Computed values

HSE06 run on F3MgNa2NbS2 (space group P-6m2) finished: computed band gap = 0.61 eV
r2SCAN+U run on HgMn2NiO6(13-1) slab (space group C2/m) finished: surface formation energy = 1.01 J/m^2
phonons at Γ and the response to a field (r2SCAN+U) run on Cu2HgO2 (space group P41212), temperature: 600, bands: hse06, carriers: holes, doping: 19 finished: static permittivity entered in the AMSET transport calculation = 9.8, effective polar-mode energy Epo = 31 meV
Boltzmann equation in r2SCAN+U, with Cu's mass set to 16 run on delafossite CuScO2 (space group R-3m), temperature: 300, mass of: Cu, mass: 16.0 finished: directionally averaged κL at 300 K from the r2SCAN+U phonon BTE with one element's mass altered = 32.09 W/(m·K), largest principal value of the r2SCAN+U BTE lattice thermal conductivity tensor at 300 K after mass substitution on one element = 41.24 W/(m·K), smallest principal value of the lattice thermal conductivity tensor at 300 K from the Boltzmann transport equation with r²SCAN+U and a modified mass for one element = 27.52 W/(m·K), r²SCAN+U Boltzmann-transport phonon thermal conductivity anisotropy factor (maximum/minimum) at 300 K with one element's atomic mass altered = 1.50, average isotopically pure lattice thermal conductivity at 300 K (BTE, r2SCAN+U, atomic mass of one element modified) = 32.24 W/(m·K), average phonon linewidth-to-frequency ratio at 300 K from the r2SCAN+U Boltzmann transport equation with the mass of one element modified = 1.30 %
HSE06 run on MgTe (space group Fm-3m) finished: computed minimum vertical gap between the valence and conduction bands = 3.09 eV [observed: MgTe (F-43m): band gap = 3.5 eV (quoted in the Experimental column of Table 1)]
PBEsol run on N6Ta2Ti2W (space group C2/m) finished: computed band gap = 0.00 eV
r2SCAN+U, with HSE06's ε∞ run on B2MoO6Sc (space group R-3) finished: top of the phonon spectrum at Γ with the LO–TO correction applied = 1382 1/cm
r2SCAN+U run on NbVO4 (space group C2/m) finished: total magnetic moment per atom = 0.00 μB per atom
PBEsol run on BiIn(211) slab (space group P4/mmm) finished: work function Φ = 4.03 eV
r2SCAN's bands fitted to HSE06's (with spin-orbit coupling) run on Ga4Sb2SeSn (space group I-42m) finished: band-gap energy of the bands employed, from HSE06 with spin-orbit coupling (SOC) = 0.59 eV
Boltzmann equation in PET-MAD, on a structure that the potential relaxed and DFT didn't run on B8Lu2ReV (space group Pmc21), temperature: 300 finished: relative coherence contribution to the lattice thermal conductivity at 300 K (BTE, machine-learned potential) = 1.51 %, 4ph share of the total scattering rate of heat-carrying phonons at 300 K (phonon BTE with an ML potential) = 3.8 %, κ-weighted median phonon MFP (MLIP, BTE, 300 K) = 126.1 nm, MLIP lattice thermal conductivity in the a direction at 300 K from the phonon BTE = 18.85 W/(m·K), bb component of the lattice thermal conductivity tensor at 300 K (BTE with MLIP force constants) = 17.75 W/(m·K), c-axis lattice thermal conductivity at 300 K from the Boltzmann transport equation with a machine-learned potential = 14.73 W/(m·K)
r2SCAN run on IrNb6Si (space group F4132) finished: shear modulus = 93 GPa, Young's modulus E = 242 GPa